First-principles data

At the PBEsol level, Ag2InGaF6 (C2/m) (on the lattice of Ag2AuGaF6) shows a lowest optical phonon frequency at Γ (imaginary shown as negative) of -30.92 cm-1. According to r²SCAN, BaMgO2 (P4/mmm) (remark: doubtful: the cell and its end members may not have kept one structure) has a ΔE_mix vs. Fm-3m MgO and Fm-3m BaO of 680.4 meV atom⁻¹. At the PBEsol level, LuCuSi (P63mc) (+2% biaxial strain in the (0001) plane) shows a theoretical electronic band gap of 0.00 eV. According to PBEsol, vanadium(IV) sulfide (Pa-3) has a net spin moment of 0.46 Bohr magnetons per atom. According to LDA, Ca2Sb2O7 (C2/m) has an electron effective mass m* of 0.47 m_e. According to PBEsol, ordered Mg0.25Hg0.75O (P-43m) (remark: doubtful: the cell is unstable against strain in DFT) has a second-order elastic constant C11 of 107.8 GPa, a second-order elastic constant C12 of 96.12 GPa and a second-order elastic constant C44 of -37.50 GPa. According to PET-MAD-S 1.6 (machine-learned potential), BaSr3H4As4 (Imm2) has a formation energy per atom of -0.79 eV/atom. At the SCAN+rVV10 level, Cu2CoGeSe4 (I-42m) shows a maximum atom-resolved spin moment of 2.180 μ_B. According to PET-OMat-S (machine-learned potential), MgSbTe2Br (C2/m) (remark: without LO-TO splitting) has a highest phonon wavenumber at q = 0 (without LO–TO splitting) of 235 cm-1. Measurements on InTaO4 (P2/c) find a volume of 11.98 Å³/atom (diffraction). According to r²SCAN, indium orthotantalate (C2/m) has an average volume per atom of 14.2 A^3/atom. At the r²SCAN+D3(BJ)-ATM level, Ca3Nb2O8 (C2/m) shows a formation energy per atom of -3.14 eV/atom. In experiments on Ca2SnO4 (Pbam), the volume is 13.02 Å³/atom (diffraction). According to PBEsol, Ca2SnO4 (Cmce) has an average volume per atom of 13.5 A^3/atom.